First-principles data

1. orthorhombic PtAg3Au4 in Immm: r2SCAN meta-GGA cell volume per atom 17 Å³/atom
2. orthorhombic Sr3Rh2Ga9 in Immm: r2SCAN meta-GGA cell volume per atom 20 Å³/atom
3. rhombohedral Y3Mg2TiS8 in R-3m: r2SCAN meta-GGA cell volume per atom 23 Å³/atom
4. monoclinic CuTa2O6 (copper(II) tantalate) in C2/m: r2SCAN+U cell volume per atom 12 Å³/atom
5. Ca4In3 in R-3m: r2SCAN meta-GGA cell volume per atom 32 Å³/atom
6. monoclinic LuBiCl6 in C2: r2SCAN+rVV10 cell volume per atom 30 Å³/atom
7. Rb2Li2PuO4 in C2/m: r2SCAN+U cell volume per atom 15 Å³/atom
8. orthorhombic Fe5Si3 in Cmmm: r2SCAN meta-GGA cell volume per atom 10 Å³/atom; vs observed: Fe5Si3 (P63/mcm): volume = 11.58 Å³/atom (diffraction)
9. rhombohedral Sc3Fe7Co2 in R-3m: r2SCAN meta-GGA cell volume per atom 14 Å³/atom
10. KMgInBr6 in P-31c: r2SCAN+rVV10 cell volume per atom 32 Å³/atom
11. orthorhombic Sc2NiPtGa4 in Amm2: r2SCAN meta-GGA cell volume per atom 16 Å³/atom
12. AgNO3 in Pbca: r2SCAN meta-GGA cell volume per atom 13 Å³/atom; vs observed: volume = 12.97 Å³/atom (diffraction)
13. monoclinic LiInTeS in Cc: r2SCAN+rVV10 cell volume per atom 27 Å³/atom
14. monoclinic C4H8CdCl2N8 in P2_1/c: r2SCAN+rVV10 cell volume per atom 11 Å³/atom; vs observed: volume = 11.85 Å³/atom (298 K, diffraction)
15. monoclinic Cs2SrThO4 in P2/m: r2SCAN meta-GGA cell volume per atom 21 Å³/atom
16. orthorhombic TiAlGe in Cmcm: r2SCAN meta-GGA cell volume per atom 16 Å³/atom